r2SCAN+rVV10 predicts that orthorhombic La2SnAs in Cmcm has a mean Bader basin volume (La) of 24.9 Å³, a mean Bader basin volume (Sn) of 36.0 Å³ and a mean Bader basin volume (As) of 37.5 Å³.
r2SCAN+rVV10 gives trigonal PbHgNpCl6 in P-31c a mean Bader charge (Pb) of 1.36 e, a mean Bader charge (Hg) of 0.08 e, a mean Bader charge (Np) of 2.30 e and a mean Bader charge (Cl) of -0.62 e.
r2SCAN meta-GGA predicts that monoclinic B4TeO8 in C2/c has a distance to the next valence band of 0.18 eV.
r2SCAN+U predicts that CaMnO3 in I4/mcm has a gap slope with pressure of 32.5 meV/GPa, a calculated gap slope with log volume of -6.31 eV, a calculated least direct gap slope with log volume of -6.15 eV, a log moment slope with log volume of 0.48 and a hydrostatic bulk modulus of 194 GPa. As measured, CaMnO3 (orthorhombic perovskite, Pnma) has a bulk modulus of 195 GPa (300 K, synchrotron powder XRD in diamond anvil cell).
r2SCAN meta-GGA predicts that tetragonal Pt4Cu3Sb in I4/mmm has a colour CIELAB (L*) of 79, a colour CIELAB (a*) of 2, a colour CIELAB (b*) of 0.00 and a colour CIELAB (C*) of 2.
r2SCAN meta-GGA predicts that TiV4Fe5 in P4/mmm has a net magnetic moment of 0.37 μB per atom.
r2SCAN meta-GGA predicts that rhombohedral Cu3RhO6 in R3 has a nearest neighbours (Cu–O) of 1.95 Å and a nearest neighbours (Rh–O) of 1.98 Å.
r2SCAN+rVV10 gives C13H7CdNO5 in P-1 a hole density of states mass of 16 m_e, an effective density of valence states at 300 K of 1.5e+21 per cm³ and a distance to the next valence band of 0.00 eV.
r2SCAN meta-GGA predicts that orthorhombic NpO2(IO3) in Pna21 has a site moments (Np) of 1.58 μB.
r2SCAN+rVV10 gives monoclinic La6SiAs2Te3 in C2/m a reflectance (450 nm) of 32 %, a reflectance (550 nm) of 29 %, a reflectance (633 nm) of 25 % and a reflectance (650 nm) of 24 %.
r2SCAN meta-GGA predicts that orthorhombic Y2B3C in Pmm2 has a plasma frequency of 4.83 eV, a rms Fermi velocity of 6.87 ×10⁵ m/s, a resistivity times mean free path of 14.9 ×10⁻¹⁶ Ω m², a lowest plasma frequency of 4.40 eV, a highest plasma frequency of 5.40 eV and a resistivity times mean free path along best axis of 11.7 ×10⁻¹⁶ Ω m².
r2SCAN meta-GGA gives monoclinic ScMnC in C2/m a plasma frequency of 2.99 eV, a rms Fermi velocity of 3.03 ×10⁵ m/s, a resistivity times mean free path of 17.7 ×10⁻¹⁶ Ω m², a lowest plasma frequency of 1.39 eV, a highest plasma frequency of 4.40 eV and a resistivity times mean free path along best axis of 9.01 ×10⁻¹⁶ Ω m².